First-principles data

Al₅AsPSb₃ (No. 160) | HSE06 | calculated largest gap near EF 1.045 eV | calculated E_LUMO − E_HOMO 1.045 eV
CaLaCuTe3 (Cmcm) | HSE06 | calculated largest gap near EF 1.292 eV | calculated E_LUMO − E_HOMO 1.292 eV
Pb₆SSe₂Te₃ (No. 1), Fᵢ× defect, 24-atom cell | LDA | calculated largest gap near EF 0.382 eV | calculated E_LUMO − E_HOMO 0.000 eV
ordered Cd₀.₄Zn₀.₆Te (No. 8), Hᵢ× defect, 30-atom cell | N12-SX | calculated largest gap near EF 1.157 eV | calculated E_LUMO − E_HOMO 1.157 eV | net spin magnetization integrated over the cell 1 Bohr magnetons; vs lab value: Cd0.4Zn0.6Te (alloy, zincblende, F-43m): optical gap 1.7 eV (film, direct, thermally evaporated, annealed at 400 C in Ar, UV-VIS-NIR spectroscopy)
MgBeSi2P4 (I-4) | LAK | calculated largest gap near EF 1.951 eV | calculated E_LUMO − E_HOMO 1.951 eV
CdMg₂O₅Zn₂ (No. 166), Hᵢ× defect, 40-atom cell | PBEsol | calculated largest gap near EF 1.438 eV | calculated E_LUMO − E_HOMO 0.000 eV
titanite-type CaGe₂O₅ (No. 15), Au_Ge defect (4-fold site), 1 in 8 | HSE06 | calculated largest gap near EF 1.407 eV | calculated E_LUMO − E_HOMO 1.407 eV | net spin magnetization integrated over the cell 1 Bohr magnetons | max. atomic spin moment ms 0.245 Bohr magnetons
Mg₃O₁₁Ta₆ (No. 164), Se_O defect (next to 4 Ta), 1 in 22 | DD-r²SCANH | calculated largest gap near EF 1.118 eV | calculated E_LUMO − E_HOMO 1.118 eV
OSiY (No. 166) | MS2 | calculated largest gap near EF 0.870 eV | calculated E_LUMO − E_HOMO 0.870 eV
Al₂Ru (No. 139) | HISS | calculated largest gap near EF 0.731 eV | calculated E_LUMO − E_HOMO 0.731 eV; vs lab value: Al2Ru (Fddd): band gap 0.3 eV (polycrystal, 95% dense, Arrhenius fit of resistivity above 500 K)
ordered In₀.₆Al₀.₄P (No. 5), Ga_In defect (site 1 of 2), 11.1% Ga | LDA | calculated largest gap near EF 1.430 eV | calculated E_LUMO − E_HOMO 1.430 eV; vs lab value: In0.6Al0.4P (alloy, P63mc): band gap 2.23 eV (nanostructure, 300 K, photoluminescence)
ordered Mg₀.₄Zn₀.₆S (No. 44), Se_S defect (next to 3 Mg and 1 Zn), 1 in 15 | r²SCAN0 | calculated largest gap near EF 4.646 eV | calculated E_LUMO − E_HOMO 4.646 eV
Al₂Ga₅N₈Sc (No. 8), Sn_Ga defect (site 5 of 5), 1 in 10 | HSE06 | calculated largest gap near EF 2.960 eV | calculated E_LUMO − E_HOMO 0.000 eV
NaAg2SbBr6 (R3), neutral Na-on-Ag antisite (site 2 of 2), 30-atom cell | r²SCAN | calculated largest gap near EF 2.667 eV | calculated E_LUMO − E_HOMO 2.667 eV
Ba₃N₂OZn (No. 123), P_N defect, 1 in 8 | M08-SO | calculated largest gap near EF 3.409 eV | calculated E_LUMO − E_HOMO 3.409 eV
FeRbSe₂ (No. 15), V_Se× defect, 32-atom cell | r²SCAN0 | calculated largest gap near EF 3.121 eV | calculated E_LUMO − E_HOMO 3.121 eV | net spin magnetization integrated over the cell 0.000 Bohr magnetons | max. atomic spin moment ms 3.842 Bohr magnetons
Cl₂Se₂Th (No. 12) | r²SCAN+D4 | calculated largest gap near EF 1.400 eV | calculated E_LUMO − E_HOMO 1.400 eV
MgZnSSe (Cm), P substituting for Se (next to 4 Zn), 11.1% P | LDA | calculated largest gap near EF 1.619 eV | calculated E_LUMO − E_HOMO 0.000 eV
AsClHg₃S₄ (No. 186), Br_Cl defect, 1 in 4 | HSE06 | calculated largest gap near EF 2.523 eV | calculated E_LUMO − E_HOMO 2.523 eV; vs lab value: AsClHg3S4 (P63mc): optical gap 2.41 eV (taken as an indirect gap, at room temperature, from a Tauc plot of absorption, on a single crystal)
PtSSe, atomically thin sheet | r²SCAN | calculated largest gap near EF 1.669 eV | calculated E_LUMO − E_HOMO 1.669 eV
HIOSr (No. 12), Br_I defect, 25% Br | r²SCAN+rVV10 | calculated largest gap near EF 4.609 eV | calculated E_LUMO − E_HOMO 4.609 eV
Ba3Cr2S6 (R-3c), Cs substituting for Ba, 1 in 12 | HSE06 (remark: not the ground state) | calculated largest gap near EF 1.352 eV | calculated E_LUMO − E_HOMO 0.337 eV | net spin magnetization integrated over the cell 23 Bohr magnetons | max. atomic spin moment ms 3.066 Bohr magnetons
Br₃Hg₂Te (No. 14), V_Te× defect, 24-atom cell | N12 | calculated largest gap near EF 1.608 eV | calculated E_LUMO − E_HOMO 1.608 eV; vs lab value: undoped Br3Hg2Te (P21/c): band gap 2.03 eV (optical absorption edge)
MoS₃SeW (No. 164), As_Se defect, 1 in 6 | SCAN+rVV10 (remark: doubtful) | calculated largest gap near EF 0.547 eV